DFT results

Within r2SCAN+D4, In3Ga3NP4As (P1) (-1.5% biaxial strain in the (010) plane) is found to have a mean atomic volume of 20.8 Å3/atom.

In the lab, VO (Fm-3m) shows a volume of 8.57 Å³/atom (diffraction). Within SevenNet-l3i5 (machine-learned potential), VO (P-62m) (remark: doubtful: it relaxed to a cell whose proportions differ from the given one's by over 8%) is found to have a mean atomic volume of 11.6 Å3/atom.

RuCoNi2Si8 (R-3m) was studied in PET-MAD-S 1.6 (machine-learned potential), where its mean atomic volume equals 13.3 Å3/atom.

In experiments on unstrained CuGaO2 (Pna21), the volume is 11.90 Å³/atom (293 K, diffraction). wurtzite-derived β-CuGaO2 (under biaxial strain of -0.8% in the (010) plane) was studied in HSE06 hybrid DFT, where its mean atomic volume equals 11.9 Å3/atom.

In3PAs2 (I-4m2) was studied in r2SCAN+D3(BJ), where its mean atomic volume equals 27.0 Å3/atom.

ordered IrGa0.2Al0.8 (P4/mmm) was studied in rSCAN, where its mean atomic volume equals 13.5 Å3/atom.

SnTa2Te5Se (Cm) was studied in rVV10, where its mean atomic volume equals 29.5 Å3/atom.

FeZr2Ga2 (P4/mbm) was studied in r2SCAN meta-GGA, where its mean atomic volume equals 17.7 Å3/atom.

Within PET-OMat-S (machine-learned potential), Hf3TiPt6 (Amm2) is found to have a mean atomic volume of 17.4 Å3/atom.

ordered Cs0.5Na0.5Br (P4/nmm) (under biaxial strain of -0.75% in the (001) plane) was studied in HSE06 hybrid DFT, where its mean atomic volume equals 39.0 Å3/atom.

Measurements on C2H6Cd (P21/c) find a volume of 11.16 Å³/atom (150 K, diffraction). Within r2SCAN+D3(BJ), C2H6Cd (P21/c) is found to have a mean atomic volume of 10.0 Å3/atom.

Pb3Mg2Se5 (R-3m) (under biaxial strain of +1% in the (11-20) plane) was studied in HSE06 hybrid DFT, where its mean atomic volume equals 25.9 Å3/atom.

Within PET-OMat-S (machine-learned potential), Co3Cu (P-6m2) (under biaxial strain of -0.8% in the (0001) plane) is found to have a mean atomic volume of 10.9 Å3/atom.

In3GaPAs3 (Cm) was studied in BEEF-vdW, where its mean atomic volume equals 27.8 Å3/atom.

LuZnPO (R-3m) (+2.4% strain applied along the [0001] axis) was studied in r2SCAN meta-GGA, where its mean atomic volume equals 16.0 Å3/atom.

Y2MgAl (P4/mmm) was studied in DFT (PBEsol), where its mean atomic volume equals 24.5 Å3/atom.

Ca2IrPtO6 (P-3m1) was studied in MACE-MPA-0 (machine-learned potential), where its mean atomic volume equals 13.5 Å3/atom.

When Zr3O (R-3c) is measured, the volume is 17.83 Å³/atom (diffraction). Within r2SCAN meta-GGA, Zr3O (R-3c) is found to have a mean atomic volume of 18.0 Å3/atom.

Within vdW-DF-cx, MgZn4S3Se2 (R3m) is found to have a mean atomic volume of 22.0 Å3/atom.

Within MACE-MPA-0 (machine-learned potential), Ba3ScMn2O9 (P-3m1) is found to have a mean atomic volume of 13.3 Å3/atom.

LuZn4 (I4/mmm) was studied in BEEF-vdW, where its mean atomic volume equals 17.8 Å3/atom.

Within GFN1-xTB (tight binding), InAl7N2P6 (Pmm2) (+2.4% uniaxial strain along [010]) is found to have a mean atomic volume of 20.2 Å3/atom.

Within r2SCAN meta-GGA, ordered Si0.75Ge0.25C (Cm) (Cm-ordered, unlike-pair fraction 38%) is found to have a mean atomic volume of 10.7 Å3/atom.

Ti7NbS8 (P-6m2) was studied in DFT (PBEsol), where its mean atomic volume equals 14.4 Å3/atom.